- BaVZnF$_6$ (P312, #149): PBEsol (remark: without LO-TO splitting) highest phonon wavenumber at q = 0 (without LO–TO splitting) 427 1/cm
- CdBe3S4 (R3m), at 0.5 GPa: SevenNet-0 (machine-learned potential) (remark: without LO-TO splitting) highest phonon wavenumber at q = 0 (without LO–TO splitting) 639 1/cm
- W$_3$SSe$_5$ (P3m1, #156): r2SCAN+rVV10 (remark: without LO-TO splitting) highest phonon wavenumber at q = 0 (without LO–TO splitting) 364 1/cm
- AlB$_2$N$_3$ (I-4m2, #119), under 12 GPa pressure: PBEsol (remark: without LO-TO splitting) highest phonon wavenumber at q = 0 (without LO–TO splitting) 1142 1/cm
- CsSrH$_2$F (P4/mmm, #123), under 0.5 GPa pressure: PBEsol (remark: without LO-TO splitting) highest phonon wavenumber at q = 0 (without LO–TO splitting) 1087 1/cm
- Cd$_2$Hg$_3$Zn$_3$Se$_8$ (P3m1, #156): r2SCAN (remark: without LO-TO splitting) highest phonon wavenumber at q = 0 (without LO–TO splitting) 231 1/cm
- PbRhCl$_6$ (R-3m, #166): r2SCAN (remark: without LO-TO splitting) highest phonon wavenumber at q = 0 (without LO–TO splitting) 321 1/cm
- Ti$_3$MoC$_2$N$_2$ (Cmmm, #65): GFN1-xTB (tight binding) (remark: without LO-TO splitting) highest phonon wavenumber at q = 0 (without LO–TO splitting) 564 1/cm
- Pd$_3$In (Pm-3m, #221): SG4 (remark: without LO-TO splitting) highest phonon wavenumber at q = 0 (without LO–TO splitting) 206 1/cm
- Nb$_3$Co$_2$Cu (P-3m1, #164): PET-OMat-S (machine-learned potential) (remark: without LO-TO splitting) highest phonon wavenumber at q = 0 (without LO–TO splitting) 249 1/cm
- In$_2$Ga$_2$AlN$_5$ (I-4m2, #119): PET-OMat-S (machine-learned potential) (remark: without LO-TO splitting) highest phonon wavenumber at q = 0 (without LO–TO splitting) 678 1/cm
- Ga4PBiSb2 (Pmm2): LDA (remark: without LO-TO splitting) highest phonon wavenumber at q = 0 (without LO–TO splitting) 337 1/cm
- NaHg2GaS4 (I-42m), on the lattice of AgHg2GaS4: PBEsol (remark: without LO-TO splitting) highest phonon wavenumber at q = 0 (without LO–TO splitting) 354 1/cm
- YSeI (Pmmn), on the lattice of YSI: HSE06+D3 (remark: without LO-TO splitting) highest phonon wavenumber at q = 0 (without LO–TO splitting) 259 1/cm
- NaBGeO$_4$ (I-4, #82): MACE-MPA-0+D3(BJ) (machine-learned potential) (remark: without LO-TO splitting) highest phonon wavenumber at q = 0 (without LO–TO splitting) 903 1/cm
- SrIrCuZn (R3m, #160), -1% strain applied along the [1-100] axis: PET-MAD-S 1.6 (machine-learned potential) (remark: without LO-TO splitting) highest phonon wavenumber at q = 0 (without LO–TO splitting) 244 1/cm
- BaCu$_2$SiTe$_3$Se (Cm, #8): SevenNet-l3i5 (machine-learned potential) (remark: without LO-TO splitting) highest phonon wavenumber at q = 0 (without LO–TO splitting) 359 1/cm
- SbClBr$_2$ (P1, #1): PET-MAD-S 1.6+D3(BJ) (machine-learned potential) (remark: without LO-TO splitting) highest phonon wavenumber at q = 0 (without LO–TO splitting) 311 1/cm
- HgTe (F-43m), at 2 GPa: PBEsol (remark: without LO-TO splitting) highest phonon wavenumber at q = 0 (without LO–TO splitting) 120 1/cm [experimental value: HgTe (zinc blende, F-43m): highest zone-centre phonon 116 cm⁻¹ (film, 1.5 K, resonant Raman scattering)]
- bismuth tetroxide (C2/c, #15), -2.4% uniaxial deformation along [100], cell otherwise fixed: r2SCAN (remark: without LO-TO splitting) highest phonon wavenumber at q = 0 (without LO–TO splitting) 683 1/cm
- PoGa$_2$S$_4$ (I4/m, #87): PBEsol (remark: without LO-TO splitting) highest phonon wavenumber at q = 0 (without LO–TO splitting) 393 1/cm
- WCoPt (Imm2, #44), -1% strain applied along the [010] axis: r2SCAN (remark: without LO-TO splitting) highest phonon wavenumber at q = 0 (without LO–TO splitting) 233 1/cm
- cadmium diarsenide (I4$_1$22, #98), -1.5% isotropic strain within the (110) plane: optPBE-vdW (remark: without LO-TO splitting) highest phonon wavenumber at q = 0 (without LO–TO splitting) 239 1/cm
- PtAg$_3$ (Pm-3m, #221), +1% isotropic strain within the (111) plane: HSE06 (remark: without LO-TO splitting) highest phonon wavenumber at q = 0 (without LO–TO splitting) 169 1/cm